DFT results

When Co2Al (11-20) [P-3m1] (7.9 Å film) is calculated with r²SCAN, the theoretical VBM–CBM gap is 0.00 eV.
When Ti4PdPt3Sn3Si [R3m] is calculated with r²SCAN, the theoretical VBM–CBM gap is 0.86 eV.
In the lab, GaSe (P63/mmc) shows a band gap of 2.0 eV. When beta-GaSe [P63/mmc] is calculated with HSE06@PBE, the theoretical VBM–CBM gap is 1.60 eV.
When a thin film exposing the (100) face of ZrTiO4 (about 10 Å thick, with S for the outermost O) is calculated with PBE, the theoretical VBM–CBM gap is 2.34 eV.
We ran PBEsol on tetragonal SiS2 and found that its theoretical VBM–CBM gap is 2.86 eV.
When Si3Ge3N8 [Pm] is calculated with PBEsol, the theoretical VBM–CBM gap is 3.23 eV.
When a thin film exposing the (110) face of CdTe (about 12 Å thick, with S for the outermost Te) is calculated with r²SCAN, the theoretical VBM–CBM gap is 1.19 eV.
Experimentally, bulk HfS2 (1T layered, P-3m1) has a band gap of 2.0 eV. We ran PBE on a two-dimensional structure of 1T-HfS2 (4 layers) and found that its theoretical VBM–CBM gap is 1.05 eV.
Experiment gives PbSe0.5Te0.5 (alloy, Fm-3m) a band gap of 0.3 eV (300 K, optical gap). We ran LAK on Pb2SeTe [R-3m] and found that its theoretical VBM–CBM gap is 1.04 eV.
We ran HSE03 on SnBiSbTe4 [R3m] and found that its theoretical VBM–CBM gap is 0.39 eV.
We ran HSE03 on SnPbSeTe [I-4m2] and found that its theoretical VBM–CBM gap is 0.20 eV.
We ran LDA on the (11-20) surface of Zn2SSe [P3m1] (7.9 Å film) and found that its theoretical VBM–CBM gap is 2.16 eV.
In the lab, ZnGeAs2 (I-42d) shows a band gap of 1.15 eV. When chalcopyrite ZnGeAs2 [I-42d] is calculated with HSE06, the theoretical VBM–CBM gap is 1.07 eV.
We ran r²SCAN on Hf3P2S3 [P-62m] and found that its theoretical VBM–CBM gap is 0.00 eV.
We ran PBE0@PBE on ZrSi3O8 [P2/m] and found that its theoretical VBM–CBM gap is 4.00 eV.
Experimentally, bulk FeTe2 (Pnnm) has a band gap of 0.92 eV (thermal gap). When marcasite FeTe2 (001) (9.7 Å film) is calculated with PBE (remark: doubtful), the theoretical VBM–CBM gap is 0.00 eV.
We ran HSE06@PBE on In3GaO6 [R3] and found that its theoretical VBM–CBM gap is 2.62 eV.
When YAlO3 (11-20) [R-3c] (10.6 Å film) is calculated with HSE06@PBE, the theoretical VBM–CBM gap is 5.63 eV.
Measurements on bulk ZnS (sphalerite, F-43m) find a band gap of 3.6 eV. When zinc-blende ZnS (110) (3.8 Å film) is calculated with PBEsol, the theoretical VBM–CBM gap is 2.84 eV.
We ran HSE06 on SnGeHfSiO8 [Imm2] and found that its theoretical VBM–CBM gap is 3.80 eV.
Experimentally, bulk HfSiO4 (amorphous) has a band gap of 6.0 eV. When HfSiO4 (100) [P-421m] (9.0 Å film) is calculated with HSE06, the theoretical VBM–CBM gap is 6.38 eV.
When Au2Cu3 [C2/m] is calculated with PW91, the theoretical VBM–CBM gap is 0.00 eV.
We ran r²SCAN on Sc4InN5 (110) [I4/mmm] (4.5 Å film) and found that its theoretical VBM–CBM gap is 1.46 eV.
When MgCdSSe [R3m] is calculated with PBEsol, the theoretical VBM–CBM gap is 1.69 eV.
Experiment gives C (graphene) a band gap of 0.0 eV (monolayer, large-area graphene, zero-gap). We ran optB86b-vdW on a sheet of C [R-3m] (1 layer) and found that its theoretical VBM–CBM gap is 0.00 eV.
When AlP (F-43m) is measured, the band gap is 2.41 eV (adamantine, 300 K). We ran HSE06@PBE on B3 AlP and found that its theoretical VBM–CBM gap is 2.30 eV.
When the (010) surface of InGaAlP3 [Cm] (8.0 Å film) is calculated with HSE06@PBE, the theoretical VBM–CBM gap is 2.16 eV.
We ran HSE03 on SnGe4SeTe4 [R3m] and found that its theoretical VBM–CBM gap is 0.65 eV.
When WMo2S6 [Cm] is calculated with HSE06, the theoretical VBM–CBM gap is 1.40 eV.
When Mg10Al3In [Cm] is calculated with PBE, the theoretical VBM–CBM gap is 0.00 eV.
In the lab, bulk TiO2 (rutile, P42/mnm) shows a band gap of 3.1 eV (nominal reported gap). When rutile TiO2 (100) (9.2 Å film) is calculated with PBEsol, the theoretical VBM–CBM gap is 2.42 eV.
When GdErV2O8 [I-4m2] is calculated with r²SCAN, the theoretical VBM–CBM gap is 0.00 eV.